Within r²SCAN+rVV10, the (20-1) face of ordered Bi2Te2.5Se0.5 (space group Cm, monoclinic) is found to have a surface energy σ of 0.41 J/m².
Within DFT-r2SCAN, Co6 Te1 Y12 (space group Im-3, cubic) is found to have a crystallographic density D_x of 5.54 g/cm³, a decomposition energy (negative if stable) of 31 meV/atom, an E_coh of 4.43 eV atom⁻¹ and a density of states at the Fermi level of 0.57 per eV per atom.
Within r²SCAN+rVV10, O6 Ru1 Y2 (space group P21/c, monoclinic) is found to have a volume of 12.5 Å^3/atom.
Within DFT-r2SCAN, Au1 In1 Zr1 (space group F-43m, cubic) is found to have a calculated VBM–CBM gap of 0.60 eV.
Within an optimally tuned hybrid (PBE-based, with a spin-orbit correction), Mg5TeSe4 (space group I-4m2) is found to have a calculated optimally tuned hybrid-functional separation between the lowest direct gap and the fundamental gap of 0.00 eV.
Within DFT-r2SCAN, La3 Pt1 Si3 (space group Imm2, orthorhombic) (remark: the magnetic order is undecided) is found to have a net spin moment of 0.09 μB per atom.
Within DFT-r2SCAN, La1 Nb1 O6 Te1 (space group P-1, triclinic) is found to have a calculated VBM–CBM gap of 3.87 eV.
Within DFT-PBEsol, ZrFeP (space group Pnma) is found to have a Wulff-averaged surface energy of 2.35 J/m², a surface area fraction of the dominant form on the equilibrium crystal shape of 25.8 %, a flatness of the Wulff polyhedron of 1.02, a particle elongation (Gibbs–Wulff construction) of 1.09, an equilibrium morphology sphericity of 0.96 and an energy of formation for a particle 5 nanometres in size of -0.943 eV atom⁻¹.
Within DFT-r2SCAN, In3 Sc3 Zr2 (space group P63/mcm, hexagonal) is found to have a net spin moment of 0.00 μB per atom.
Within r²SCAN+rVV10, Ca3WO6 (space group R3) is found to have a bulk modulus B of 123 GPa.
niccolite (nickel arsenide) was studied in DFT-r2SCAN, where its bulk modulus B equals 149 GPa.
Within r²SCAN+rVV10, against HSE06's band edges, Bi_Te in ordered Mg0.75Zn0.25Te (space group P-43m, cubic) is found to have a donor level below the CBM of 2.22 eV, a defect acceptor level above the valence band edge of 1.25 eV and a deepest defect level measured from the nearest band edge of 1.25 eV.
Within DFT-r2SCAN, the (11-20) surface of TmAgTe2 (space group P3m1) (remark: on (11−20), next to Ag, Te and Tm) is found to have an activation barrier E_a for dissociative adsorption of H2(g) calculated with the r2SCAN functional of 1.014 eV, an E_a(H2* dissociation, r2SCAN) of 1.22 eV, an E_TS(H2 dissociation, r²SCAN) of 1.01 eV and a DFT-r2SCAN energy of side-by-side H2 dissociation products of 0.55 eV.
Ba4 O25 Si4 Ti6 (space group C2/m, monoclinic) was studied in r²SCAN+U, where its crystallographic density D_x equals 4.34 g/cm³, its decomposition energy (negative if stable) equals 61 meV/atom and its density of states at the Fermi level equals 0.20 per eV per atom.
As measured, B1 Ba1 Bi1 S4 (C2/m) has a band gap of 2.34 eV (experimental value quoted from Geng et al.). Within HSE06 with spin-orbit coupling, B1 Ba1 Bi1 S4 (space group C2/m, monoclinic) is found to have a calculated VBM–CBM gap of 2.31 eV.
The (01-12) face of CsUF6 (cesium hexafluorouranate(V)) (space group R-3, rhombohedral) was studied in r²SCAN+rVV10, where its surface energy σ equals 0.21 J/m².
Ca1 N5 Zr4 (space group I4/m, tetragonal) was studied in DFT-r2SCAN, where its net spin moment equals 0.00 μB per atom.
Within DFT-PBEsol, the (11-22) face of C2 N4 Ti9 (space group P-3c1, trigonal) is found to have a surface energy σ of 2.64 J/m².
Within r²SCAN+rVV10, In2 Se1 Te2 (space group Cc, monoclinic) is found to have a crystallographic density D_x of 5.50 g/cm³, a decomposition energy (negative if stable) of 11 meV/atom and an E_coh of 3.08 eV atom⁻¹.
Co1 Li1 Ni1 S4 (space group Imma, orthorhombic) (spin-restricted) was studied in DFT-r2SCAN, where its bulk modulus B equals 85 GPa.
The (11-20) face of Lu1 Mg2 O6 Sb1 (space group R3, rhombohedral) was studied in DFT-r2SCAN, where its surface energy σ equals 1.71 J/m².
Within DFT-r2SCAN, the (100) surface of Fe3Sn7 (space group Im-3m) is found to have an E_vac − E_F of 4.38 eV.
Within r²SCAN+rVV10, the (10-11) face of La5 Si3 (space group P63/mcm, hexagonal) is found to have a surface energy σ of 1.05 J/m².
Within r²SCAN+rVV10, a neutral Bi vacancy in BiInO2 (space group R-3m) (Bi-rich) is found to have an E_form of 0.62 eV.